V2SiO4 (space group Pnma) by r²SCAN+U => magnetic moment 0.00 μB per atom
Ag3Ga2 (space group Pnma, No. 62) by DFT-r2SCAN => mean Bader charge (Ag) -0.15 e, mean Bader charge (Ga) 0.23 e
ErNi4Au (space group F-43m) by DFT-r2SCAN => mean Bader charge (Er) 1.61 e, mean Bader charge (Ni) -0.23 e, mean Bader charge (Au) -0.70 e
Cu4AuSb (space group F-43m, No. 216) by DFT-r2SCAN => absorption of a small sphere in water (400 to 700 nm) 17 μm²/μm³, absorption of a small sphere in water (700 to 1350 nm) 2.4 μm²/μm³
CaLaPd5Sb2 (space group P4/mmm, No. 123) by DFT-r2SCAN => states at the Fermi level per eV per atom of its element (Ca 3d) 0.080, states at the Fermi level per eV per atom of its element (La 5d) 0.35, states at the Fermi level per eV per atom of its element (La 4f) 0.058, states at the Fermi level per eV per atom of its element (Pd 4d) 0.14, states at the Fermi level per eV per atom of its element (Sb 5s) 0.022, states at the Fermi level per eV per atom of its element (Sb 5p) 0.22
La3PdCu3 (space group Imm2, No. 44) by DFT-r2SCAN => bulk modulus 53 GPa
In5Se5Cl (space group P21/m) by r²SCAN+rVV10 shifted to the HSE06 gap => refractive index at 589 nm (along b) 3.28, refractive index at 589 nm (along c) 3.36, refractive index at 589 nm (perpendicular to the bc plane) 3.62
LaYGa2 (space group Amm2) by DFT-r2SCAN => volume 26.2 Å³ per atom
Cs3(O2)2 (space group Fdd2, No. 43) by DFT-HSE06 => sizes of the largest moments within atomic spheres (O) 0.20 μB
CaMg2SbAs (space group P3m1) by r²SCAN+rVV10 => distance to the next valence band 0.00 eV
ThCr2Ge2 (space group I4/mmm) by DFT-r2SCAN => resistivity times mean free path along worst axis 38.3 ×10⁻¹⁶ Ω m²
Ag5In2 (space group Cccm) by DFT-r2SCAN => formation energy -0.03 eV per atom
Pd4Au5Bi (space group C2/m, No. 12) by DFT-r2SCAN => electrons per atom (filled shells, Bi 6p) 3.0, band centre from the Fermi level (filled shells, Bi 6p) -4.18 eV
Sc2RhPt3Si4 (space group P-4m2, No. 115) by DFT-r2SCAN => mean Bader basin volume (Sc) 11.3 Å³, mean Bader basin volume (Rh) 18.1 Å³, mean Bader basin volume (Pt) 24.9 Å³, mean Bader basin volume (Si) 11.1 Å³
Sc5Rh4Au (space group P4/mmm, No. 123) by DFT-r2SCAN => resistivity times mean free path along worst axis 19.6 ×10⁻¹⁶ Ω m²
SrCa4Se5 (space group C2/m, No. 12) by r²SCAN+rVV10 => electron density of states mass 0.99 m_e, effective density of conduction states at 300 K 2.5e+19 per cm³, distance to the next conduction band 1.12 eV, hole mass 0.77 m_e, hole density of states mass 1.4 m_e, effective density of valence states at 300 K 4.1e+19 per cm³
LaNiCuGaSn (space group P4/nmm, No. 129) by DFT-r2SCAN => width of hyperbolic range 0.00 eV, mean interband ε2 from 800 to 2500 nm 31
Ac2IF5 (space group Immm, No. 71) by DFT-r2SCAN => mean Bader charge (Ac) 2.46 e, mean Bader charge (I) -0.72 e, mean Bader charge (F) -0.84 e
K3NbO(AsO4)2 (space group Pnma) by r²SCAN shifted to the HSE06 gap => onset of direct absorption at 1 per μm 5.03 eV, calculated onset above band gap 0.02 eV, onset of direct absorption at 10 per μm 5.78 eV, direct absorption at 589 nm 0.00 per μm, efficiency of an ideal solar cell 0.5 μm thick by direct absorption 0.0 %
Ti3VC3 (space group Cmcm, No. 63) by DFT-r2SCAN => shear modulus 145 GPa, Young's modulus 354 GPa, Poisson ratio 0.22, density 4.90 g/cm³, hydrostatic bulk modulus 214 GPa, universal anisotropy index 0.17
Nb4CN (space group C2/m, No. 12) by DFT-r2SCAN => nearest neighbours (Nb–C) 2.18 Å, nearest neighbours (Nb–N) 2.18 Å
TlInBi (space group P-6m2, No. 187) by r²SCAN+rVV10 => colour CIELAB (L*) 85, colour CIELAB (a*) 1, colour CIELAB (b*) -8, colour CIELAB (C*) 8
RbNa3Au2Sb2 (space group Pm, No. 6) by r²SCAN+rVV10 => electron effective mass 0.22 electron masses
BaNiUS3 (space group Cmcm, No. 63) by r²SCAN shifted to the HSE06 gap => refractive index at 589 nm (along a) 3.26, refractive index at 589 nm (along b) 3.07, refractive index at 589 nm (along c) 3.49
Cu3MoCl9 (space group Cc, No. 9) by r²SCAN+rVV10 => site moments (Mo) 1.01 μB
Na3ScBr6 (space group P-31c, No. 163) by r²SCAN+rVV10 => volume 29.0 Å³ per atom; vs experiment: volume 29.78 Å³/atom (diffraction)
AuInI4 (space group I-4) by r²SCAN+rVV10 => field gradient Vzz (In) 1.30 ×10²¹ V/m², field gradient's asymmetry (In) 0.00, quadrupole coupling size (In) 24.3 MHz, highest NQR line (In) 4.05 MHz, field gradient Vzz (I) -48.7 ×10²¹ V/m², field gradient's asymmetry (I) 0.96
MgZrPd6 (space group P4/mmm) by DFT-r2SCAN => mean Bader basin volume (Mg) 5.5 Å³, mean Bader basin volume (Zr) 12.3 Å³, mean Bader basin volume (Pd) 17.9 Å³
NiPdGa2 (space group P21) by DFT-r2SCAN => colour CIELAB (L*) 80, colour CIELAB (a*) 1, colour CIELAB (b*) 4, colour CIELAB (C*) 4
Y5NbN6 (space group C2/m) by DFT-r2SCAN => elastic constant (C46) 7.8 GPa
BaCuSeF (space group P4/nmm, No. 129) by DFT-r2SCAN => electron density of states mass 0.52 m_e, effective density of conduction states at 300 K 9.4e+18 per cm³, distance to the next conduction band 0.27 eV, hole mass 1.0 m_e, hole density of states mass 3.6 m_e, effective density of valence states at 300 K 1.7e+20 per cm³
YTiIrO6 (space group C2/c, No. 15) by DFT-r2SCAN => electron density of states mass 6.1 m_e, effective density of conduction states at 300 K 3.8e+20 per cm³, distance to the next conduction band of its spin 0.11 eV, hole mass 7.2 m_e, hole density of states mass 8.7 m_e, effective density of valence states at 300 K 6.5e+20 per cm³